Within HSE06@PBE, tetragonal SnZnPbSe4 (#82) is found to have a calculated energy band gap of 1.15 eV. Within HSE06@PBE, monoclinic ordered Si0.5Ge2.5N4 (#6) (ε_biax = -1.5% in the (001) plane) is found to have a calculated energy band gap of 4.18 eV. hexagonal lanthanum oxide (#164) (under uniaxial strain of +1% in the [0001] direction) was studied in GW (G₀W₀@PBEsol), where its calculated energy band gap equals 5.50 eV. When unstrained La2O3 (P-3m1) is measured, the band gap is 5.5 eV (optical edge). Within DFT-PBEsol, orthorhombic MnS (manganese sulfide) (#36) (under uniaxial strain of +0.75% in the [100] direction) is found to have a calculated energy band gap of 1.10 eV. rhombohedral ordered Mg0.4Zn0.6Te (#160) was studied in DFT-r2SCAN, where its calculated energy band gap equals 1.99 eV. HfZrO4 (Pmmn) was studied in DFT (LDA), where its calculated energy band gap equals 4.11 eV. cubic CsCaH3 (cesium calcium hydride) (#221) (ε_biax = +2% in the (111) plane) was studied in GW (G₀W₀@PBE), where its calculated energy band gap equals 5.36 eV. monoclinic ordered PtTe0.5Se1.5 (#10) was studied in r²SCAN+D3(BJ), where its calculated energy band gap equals 0.00 eV. Within GW (G₀W₀@PBE), rhombohedral ScSbSe2Te (#160) is found to have a calculated energy band gap of 0.80 eV. Within HSEsol, a sheet of NaGaSSe is found to have a calculated energy band gap of 0.00 eV. Within r²SCAN0, cubic rubidium cadmium chloride (#221) is found to have a calculated energy band gap of 4.35 eV. cubic spinel In5AgS8 (#216) (ε_biax = -1% in the (001) plane) was studied in DFT-PBEsol (remark: doubtful: the gap is so narrow that the bands may be crossed or inverted), where its calculated energy band gap equals 0.02 eV. As measured, unstrained In5AgS8 (Fd-3m) has a band gap of 1.8 eV (300 K). Within HSE06@PBE, trigonal ordered Ga0.5Al0.5N (#156) (+1% biaxial strain in (0001), no Poisson relaxation) is found to have a calculated energy band gap of 4.06 eV. AuAsO2 (R-3m) was studied in DFT-HSE06, where its calculated energy band gap equals 1.20 eV. rhombohedral AlSbSeTe2 (#160) was studied in LDA (VWN), where its calculated energy band gap equals 0.00 eV. tetragonal ordered PbZr0.5Ti0.5O3 (#123) was studied in DFT-HSE06, where its calculated energy band gap equals 3.32 eV. Within revTPSS, CaPd2As2 (I4/mmm) is found to have a calculated energy band gap of 0.00 eV. Measurements on it find a band gap of 0 eV (a metal, no gap). Within DFT-PBE, orthorhombic CuSi4 (#68) (at the lattice parameters of AuSi4) is found to have a calculated energy band gap of 0.00 eV. trigonal Sn2In4Au3 (#156) was studied in DFT-PBE, where its calculated energy band gap equals 0.00 eV. Within DFT (LDA), magnesium aluminate spinel is found to have a calculated energy band gap of 5.32 eV. orthorhombic Sr2OCl2 (#65) was studied in DFT-PBE, where its calculated energy band gap equals 3.46 eV. C11b molybdenum digermanide (ε_biax = -0.5% in the (001) plane) was studied in r²SCAN+rVV10, where its calculated energy band gap equals 0.00 eV. In experiments on unstrained MoGe2 (phase not stated), the band gap is 0 eV (metallic, no gap). Within DFT-HSE06, hexagonal ordered W0.5Mo0.5O2 (#187) (under uniaxial strain of +1% in the [1-100] direction) is found to have a calculated energy band gap of 0.89 eV. Within DFT-PBE, monoclinic Al2In2YN5 (#8) (under uniaxial strain of -2% in the [010] direction) is found to have a calculated energy band gap of 1.08 eV.